Simulation summary

According to BLYP, TiRh (P4/mmm) has a lattice constant a of 3.002 Å and a c of 3.456 Å. Experimentally, it has a = 2.951, c = 3.354 Å (diffraction).
According to LAK, Mn2Al3Si3O11(OH)3 (P21/m) has a lattice constant a of 8.672 Å, a lattice constant b of 5.772 Å, a c of 9.744 Å and a β of 109.12 degrees.
According to vdW-DF2, BiVO₂(SeO₃)₂ (P2₁/c) has a lattice constant a of 7.005 Å, a lattice constant b of 7.330 Å, a c of 28.095 Å and a β of 90.04 degrees.
According to r2SCAN+D4, CaTiSiO₅ (C2/c) has a lattice constant a of 6.549 Å, a lattice constant b of 8.682 Å, a c of 7.014 Å and a β of 113.71 degrees.
According to r2SCAN+rVV10, NdB4 (P4/mbm) has a lattice constant a of 7.229 Å and a c of 4.113 Å. Experimentally, it has a = 7.22, c = 4.102 Å.
At the HSE06+D3 level, orthorhombic LaGaO₃ shows a lattice constant a of 5.448 Å, a lattice constant b of 7.701 Å and a c of 5.469 Å. Measurements on LaGaO3 (Pnma) find a = 3.89 Å (pseudocubic, pseudocubic cell, on the paper's own axes).
At the BEEF-vdW level, BaV₆O₁₁ (P6₃/mmc) shows a lattice constant a of 5.860 Å and a c of 13.382 Å.
According to B3LYP, cubic perovskite BaTiO₃ has a lattice constant a of 4.018 Å. In the lab, it shows a = 4.082 Å (diffraction).
At the r2SCAN meta-GGA level, Tl₆SI₄ (P4/mnc) shows a lattice constant a of 9.330 Å and a c of 9.807 Å. In experiments on it, a = 9.176, c = 9.588 Å (293 K, diffraction).
At the r2SCAN+D4 level, Pd₃P₂S₈ (P3̄m1) shows a lattice constant a of 6.924 Å and a c of 7.238 Å. Measurements on Pd3P2S8 (P-3m1) find a = 6.836, c = 7.239 Å (diffraction).
According to r2SCAN meta-GGA, monoclinic EuPO₄ has a lattice constant a of 6.365 Å, a lattice constant b of 6.909 Å, a c of 8.056 Å and a β of 126.37 degrees. Experiment gives it b = 6.864 Å (powder X-ray diffraction, on the paper's own axes).
According to LAK, fluorite-type SrCl₂ has a lattice constant a of 7.011 Å. As measured, it has a = 6.98 Å (C1 (fluorite or antifluorite type)).
According to rVV10, C15 YRh₂ has a lattice constant a of 7.605 Å. In experiments on it, a = 7.459 Å (C15 Cu2Mg type).
At the HSE06+D3 level, anatase TiO₂ (I4₁/amd) shows a lattice constant a of 3.746 Å and a c of 9.470 Å. When it is measured, a = 3.785, c = 9.514 Å (anatase).
According to r2SCAN+D3, BaTi₅O₁₁ (P2₁/c) has a lattice constant a of 7.519 Å, a lattice constant b of 14.037 Å, a c of 9.898 Å and a β of 130.24 degrees.
At the AM05 level, SrTa₂O₆ (Pnma) shows a lattice constant a of 11.058 Å, a lattice constant b of 7.634 Å and a c of 5.605 Å. When SrTa2O6 (Pnma) is measured, a = 11.013, b = 7.632, c = 5.621 Å (diffraction, on the paper's own axes).
According to BEEF-vdW, C15 LaRu₂ has a lattice constant a of 7.749 Å. When LaRu2 (Fd-3m) is measured, a = 7.702 Å (cubic Laves phase, MgCu2 type).
According to vdW-DF3-opt2, Na₅Al₃F₁₄ (P4/mnc) has a lattice constant a of 7.001 Å and a c of 10.428 Å. Measurements on it find a = 7, c = 10.39 Å (chiolite, powder, 298 K, X-ray diffraction).
According to r2SCANh, bytízite (Cu₃SbSe₃) has a lattice constant a of 8.016 Å, a lattice constant b of 10.597 Å and a c of 6.857 Å. In experiments on it, a = 7.987, b = 10.614, c = 6.837 Å (diffraction, on the paper's own axes).
According to AM05, α-Zn3P2 (P42/nmc) has a lattice constant a of 7.988 Å and a c of 11.228 Å. Measurements on it find a = 8.097, c = 11.45 Å (tetragonal).
At the MS2 level, filled skutterudite PrFe₄P₁₂ shows a lattice constant a of 7.782 Å. Experimentally, it has a = 7.812 Å (single crystal, 300 K, synchrotron X-ray azimuthal scan).
At the B3LYP level, Ti₂GaN (P6₃/mmc) shows a lattice constant a of 3.018 Å and a c of 13.327 Å. In the lab, it shows a = 3, c = 13.3 Å.
At the r2SCAN-L level, spinel Co₃S₄ shows a lattice constant a of 9.465 Å. In experiments on Co3S4 (Fd-3m), a = 9.401 Å (linnaeite, spinel type, 298 K, X-ray diffraction).
According to optB88-vdW, rock-salt LiBr (Fm3̄m) has a lattice constant a of 5.471 Å. In the lab, LiBr (Fm-3m) shows a = 5.49 Å (NaCl structure, x-ray diffraction).
At the DFT-LDA level, CsTmZnTe3 (Cmcm) shows a lattice constant a of 4.257 Å, a lattice constant b of 16.357 Å and a c of 11.253 Å. Experimentally, it has a = 4.347, b = 16.712, c = 11.516 Å (153 K, diffraction, on the paper's own axes).
According to r2SCAN meta-GGA, BaIn₂O₄ (P2₁/c) has a lattice constant a of 10.434 Å, a lattice constant b of 5.856 Å, a c of 14.518 Å and a β of 110.16 degrees.
According to BEEF-vdW, neodymium orthoferrite (NdFeO₃) has a lattice constant a of 5.716 Å, a lattice constant b of 7.837 Å and a c of 5.488 Å. Experiment gives it a = 5.578, b = 7.764, c = 5.455 Å (295 K, powder XRD, on the paper's own axes).
At the revPBE level, Cs₂ZnGe₃Te₈ (P2₁2₁2₁) (remark: it relaxed far from the starting structure) shows a lattice constant a of 8.481 Å, a lattice constant b of 16.871 Å and a c of 18.962 Å. Measurements on Cs2ZnGe3Te8 (P212121) find a = 8.134, b = 13.114, c = 18.826 Å (293 K, diffraction, on the paper's own axes).
At the LAK level, claudetite (As₂O₃) (P2₁/c) shows a lattice constant a of 4.627 Å, a lattice constant b of 13.207 Å, a c of 6.864 Å and a β of 128.09 degrees. Experiment gives it a = 4.546, b = 13.001 Å (X-ray diffraction, on the paper's own axes).
According to r2SCAN meta-GGA, full-Heusler Co₂TiSi has a lattice constant a of 5.722 Å. As measured, it has a = 5.744 Å (powder XRD).
At the r2SCAN+D3 level, defect chalcopyrite ZnGa₂Se₄ shows a lattice constant a of 5.527 Å and a c of 10.860 Å. Experiment gives ZnGa2Se4 (I-4) a = 5.496, c = 10.99 Å (defect chalcopyrite, 298 K, structure uncertain).
At the RPBE level, BaDy₂CuO₅ (Pnma) shows a lattice constant a of 12.350 Å, a lattice constant b of 5.752 Å and a c of 7.347 Å. Experiment gives it a = 12.206, b = 5.673, c = 7.136 Å (diffraction, on the paper's own axes).